Relaxed structures from a DFT study of Ge on La's site in LaAlO3 (R-3c)

They can include metastable forms and reference structures, such as a clean host or a free molecule. Learned potentials proposed many of the starting structures, and made any amorphous part.

A periodic cell (Al16GeLa15O48, charge -1), relaxed in DD-RSH-CAM:
80
Lattice="-5.3688 3.0997 8.7405 -5.3688 -3.0997 -8.7405 0 -6.1993 8.7405" pbc="T T T"
Al -5.373 -3.107 -8.7
Ge -4.971 -3.143 -4.997
Al -8.022 -1.562 -4.389
O -5.161 -4.497 -3.5
O -4.201 -2.129 -3.361
O -6.852 -2.38 -3.162
Al -5.396 -3.081 -2.161
O -6.601 -4.116 -1.172
O -3.924 -3.781 -1.206
La -5.368 -6.244 -1.075
La -8.076 -1.534 -1.093
La -2.662 -1.529 -1.067
O -5.517 -1.617 -0.998
O -5.247 -7.664 0.97
O -7.834 -3.052 0.996
O -2.586 -3.068 0.999
O -9.413 -0.905 1.009
O -1.474 -0.677 0.998
O -6.801 -5.512 1.114
O -4.13 -5.24 1.078
La -5.353 -3.103 1.113
O -4.116 -0.861 1.13
O -6.788 -0.554 1.181
Al -5.375 -6.23 2.195
Al -8.086 -1.572 2.167
Al -2.643 -1.537 2.19
O -3.896 -6.809 3.216
La -8.045 -4.697 3.247
O -9.339 -2.587 3.166
O -3.981 -2.471 3.237
O -1.344 -2.399 3.215
O -6.697 -6.989 3.281
O -5.502 -4.655 3.312
La -2.686 -4.614 3.26
O -6.666 -2.214 3.272
La -5.327 -0.017 3.262
O -2.873 -0.044 3.327
O -8.361 -0.1 3.406
Al -2.672 -7.712 4.36
Al -5.362 -3.095 4.365
La -5.421 -6.174 5.422
O -2.502 -6.153 5.389
O -7.958 -6.141 5.417
O -5.221 -1.513 5.405
La -2.66 -1.516 5.419
O -4.09 -3.974 5.477
O -9.465 -3.902 5.496
O -6.76 -3.729 5.501
O -1.391 -3.646 5.533
La -7.996 -1.602 5.497
O -6.848 0.65 5.503
O -4.136 0.945 5.454
Al -8.059 -4.649 6.562
Al -2.683 -4.647 6.559
Al -5.363 -0.006 6.551
O -9.344 -5.569 7.606
O -3.96 -5.626 7.584
O -6.637 -5.353 7.615
O -1.267 -5.342 7.6
O -6.611 -0.974 7.63
O -3.913 -0.674 7.589
O -2.861 -3.166 7.734
O -8.186 -3.149 7.71
La -5.331 -3.113 7.681
O -5.514 1.503 7.667
Al -5.363 -6.193 8.746
Al -8.053 -1.556 8.736
Al -2.681 -1.555 8.729
O -5.178 -4.583 9.738
La -8.117 -4.662 9.853
La -2.606 -4.697 9.898
O -6.818 -2.435 9.893
O -4.127 -2.093 9.87
La -5.392 0.072 9.859
Al -5.372 -3.114 10.921
O -6.637 -4.143 11.962
O -3.956 -3.801 11.968
O -5.535 -1.67 12.138
Al -5.375 -0.009 13.062
La -5.343 -3.097 14.217
